DFT results

S$_{3}$SnTl$_{2}$ (space group C2/m, No. 12) by DFT (r2SCAN) → volume 28.2 Å³/atom [experiment: volume = 27.15 Å³/atom (diffraction)]
Mn3B4 (space group Immm) by PET-OMat (a learned potential that was trained on PBE), at its own relaxed structure and not DFT's → volume 7.9 Å³/atom [experiment: volume = 8.24 Å³/atom (diffraction)]